Computed values

Ni3S4 (space group Fd-3m)
functional: DFT (r2SCAN)
maximum local magnetic moment: 0.52 Bohr magnetons
magnetic polarization J: 0.03 T
magnitude of the spin polarization at the Fermi level: 61 %

ordered Mg0.75Cd0.25S (space group Cmmm), (100) facet
functional: r2SCAN+rVV10
surface energy γ: 0.61 J m-2

La2Mn3ZnGe4 (space group P42/mcm), (101) surface
functional: DFT (r2SCAN)
surface energy γ: 1.13 J m-2

Er3As2Te (space group P-3m1), (10-12) surface
functional: DFT (r2SCAN)
remark: on (10−12), O next to Er, H to As and Er
dissociation barrier of adsorbed H2O (r2SCAN): 0.71 eV
r2SCAN transition-state energy for H2O dissociation: -0.23 eV

α-Li3AlH6
functional: DFT (r2SCAN)
incompressibility: 37 GPa
lab value: bulk modulus 32 GPa (powder, synchrotron X-ray diffraction in a diamond anvil cell)

SiNF (space group Pmn21)
functional: r2SCAN+rVV10
formation energy per atom: -2.21 eV per atom

Ca5Ga2As6 (space group Pbam), (110) facet
functional: DFT (r2SCAN)
surface energy γ: 0.72 J m-2

Zr7O11N2 (space group P1), Ti on Zr's site
functional: the study of a defect in HSE06 (in r2SCAN's lattice)
HSE06 donor ionization energy: 2.53 eV
E_A − E_VBM of the defect (HSE06): 3.17 eV
deepest defect transition level measured from the nearer of the VBM and CBM (HSE06): 2.05 eV

Mg8ZnN6 (space group C222), (031) surface
functional: DFT (r2SCAN)
IP: 3.23 eV

CrTi2O6 (space group P-31m)
functional: r2SCAN+U+rVV10
net magnetic moment μ: 0.22 Bohr magnetons per atom

Hf4SiC2 (space group Cmcm), single strontium impurity atom
functional: DFT (r2SCAN)
enthalpy of dissolution per Sr atom: 3.00 eV
solution enthalpy ΔH_sol of Sr at the solid solubility limit: 3.03 eV
ΔV per Sr atom: 13.7 Å3

ZrTi5C6 (space group C2/m), neutral C vacancy defect, C-rich conditions
functional: DFT (r2SCAN)
E_form: 0.64 eV

Ti3Pd7 (space group C2/m), (310) facet
functional: DFT (r2SCAN)
electron work function: 4.34 eV

AuSi29N40 (space group P1), (010) facet
functional: DFT (r2SCAN)
remark: may be polar
surface energy γ: 2.22 J m-2

Th3Sn2N2 (space group C2/m)
functional: r2SCAN+rVV10
theoretical density: 9.25 g/cm³
decomposition energy (negative if stable): -43 meV/atom
atomization energy per atom: 6.45 eV per atom
DOS(E_F): 0.16 per eV per atom

Zr4MoC5 (space group R-3m), temperature: 1600
functional: PET-MAD, by classical dynamics at 300 K
coefficient of linear thermal expansion (CLTE) at 300 K from MD simulations using a universal machine-learning potential: 7.7 ×10⁻⁶ K⁻¹